DFT results

We ran hybrid DFT (HSE06) on La3MnBr3 in Pm-3m (ferromagnetically ordered) (remark: doubtful) and found that its net magnetic moment is 0.71 μB per atom.
We ran DFT-PBEsol on ordered In0.5Ga0.5Se0.5Te0.5 in Cm (-1% (100) biaxial strain) and found that its volume is 24.3 Å³ per atom.
When IrPdNi2Si2Ge2 in Pm is calculated with DFT-PBEsol, the formation energy is -0.51 eV per atom.
When ordered W0.5Mo0.5SSe in P3m1 (+4.5% biaxial strain in (0001), no Poisson relaxation) is calculated with GFN1-xTB (tight binding) (remark: without LO-TO splitting), the highest zone-center phonon frequency is 391 cm⁻¹.
When ZrSiC2 in P63mc is calculated with PBE0@PBE, the computed band gap is 2.17 eV.
When Cu4O3 in I41/amd (+1.2% (001) biaxial strain) is calculated with DFT (LDA), the volume is 11.5 Å³ per atom. When unstrained Cu4O3 (I41/amd) is measured, the volume is 12.09 Å³/atom (diffraction).
We ran DFT-PBEsol on PdNi3Sn2Si2 in Pm (-0.5% (001) biaxial strain) and found that its density of states within about 0.2 eV of the Fermi level is 0.439 states/eV per atom, its energy relative to the unstrained cell is 0.406 meV/atom and its mean in-plane stress, positive in tension is -0.779 GPa.
When PtPd2NiGe4 in Pm (-1.5% (001) biaxial strain) is calculated with AM05, the density of states within about 0.2 eV of the Fermi level is 0.318 states/eV per atom, the energy relative to the unstrained cell is 4.372 meV/atom and the mean in-plane stress, positive in tension is -2.999 GPa.
When zincblende aluminum antimonide (uniaxial strain ∥ [111]: -2%) is calculated with DFT-PBE (remark: doubtful), the static dielectric constant is 13.3. Experiment gives unstrained AlSb (F-43m) a static permittivity of 12.04.
When ordered GeS0.5Te0.5 in Cm (uniaxial strain ∥ [100]: +1.2%) is calculated with rev-vdW-DF2, the mean electron effective mass is 0.18 electron masses.
We ran DFT (r2SCAN) on CuAu-I ordered In0.5Ga0.5As in P-4m2 and found that its formation energy is -0.40 eV per atom.
We ran DFT-PBEsol on ordered Ga0.5Al0.5Sb in R3m (remark: without LO-TO splitting) and found that its highest zone-center phonon frequency is 317 cm⁻¹.
We ran DFT-PBE on MgCdSe2 in R3m (+1% biaxial strain in the (10-10) plane, other dimensions held) and found that its energy relative to the unstrained cell is 1.758 meV/atom and its mean in-plane stress, positive in tension is 0.976 GPa.
We ran DFT-PBE on In4GaN3As2 in R3m (pressure: 5 GPa) and found that its density of states within about 0.2 eV of the Fermi level is 0.176 states/eV per atom.
We ran PBE+SOC on galena (PbS) in Fm-3m and found that its volume is 26.8 Å³ per atom. When it is measured, the volume is 26.06 Å³/atom (250 K, diffraction).
We ran DFT-PBEsol on SrPbRu2O6 in Amm2 (+2.4% biaxial strain in the (001) plane, other dimensions held) and found that its density of states within about 0.2 eV of the Fermi level is 0.581 states/eV per atom, its energy relative to the unstrained cell is 17.61 meV/atom and its mean in-plane stress, positive in tension is 9.556 GPa.